Calculated properties

At the DFT (PBE) level, LuAg2 (I4/mmm) shows a volume of 20.7 Å³/atom.
According to MACE-MPA-0 (machine-learned potential), tantalum tungsten carbide (TaW4C5) (P-6m2) has a volume of 10.5 Å³/atom.
At the PET-OMat-S (machine-learned potential) level, molybdenum titanium chromium nitride (Mo2TiCrN4) (P2/m) shows a volume of 9.6 Å³/atom.
At the PET-OMat-S (machine-learned potential) level, fcc Fe (Fm-3m) (remark: not the ground state) shows a volume of 10.3 Å³/atom. Experiment gives it a volume of 11.89 Å³/atom (diffraction).
According to DFT (PBEsol), cesium titanium tungsten bromide (Cs2TiWBr6) (P-3m1) has a volume of 29.6 Å³/atom.
According to rigid-ion Morse (force field), zirconium silicate (P63mc) ((0001) in-plane biaxial strain of +3%) has a volume of 24.9 Å³/atom. Experiment gives unstrained ZrSiO4 (I41/amd) a volume of 10.94 Å³/atom (diffraction).
At the PBE+D3(BJ) level, Fe4AsPCl2 (P4mm) ((001) in-plane biaxial strain of +3%) shows a volume of 17.6 Å³/atom.
At the DFT (PBE) level, Ta2Nb2CN3 (P-6m2) ((0001) in-plane biaxial strain of +0.8%) shows a volume of 11.2 Å³/atom.
According to rigid-ion Morse (force field), barium tin titanium oxide (Ba3SnTi2O9) (P4/mmm) ([001] axis strained uniaxially by +0.8%) has a volume of 13.3 Å³/atom.
At the PET-MAD-S 1.6 (machine-learned potential) level, magnesium cadmium zinc selenide (Mg2CdZnSe4) (Pm) ([100] axis strained uniaxially by +2%) shows a volume of 26.2 Å³/atom.
At the DFT (PBE) level, barium indium niobate (P4/mmm) ((001) in-plane biaxial strain of -0.5%) shows a volume of 14.7 Å³/atom.
According to DFT (PBEsol), the Rh-Co compound RhCo (R-3m) has a volume of 12.2 Å³/atom.
At the PBE+D3 level, Cu2ZnSnSe4 (I-42m) (+1.5% biaxial strain in the (100) plane) shows a volume of 23.6 Å³/atom. In the lab, unstrained Cu2ZnSnSe4 (I-42m) shows a volume of 22.93 Å³/atom (diffraction).
At the DFT (PBEsol) level, MnVAsSb (P3m1) (under 2 GPa) shows a volume of 16.7 Å³/atom.
According to r2SCAN meta-GGA, barium calcium hafnium oxide (BaCaHf2O6) (Pmm2) has a volume of 14.1 Å³/atom.
At the PET-OMat-S (machine-learned potential) level, Mg2PdZn (P4/mmm) shows a volume of 17.0 Å³/atom.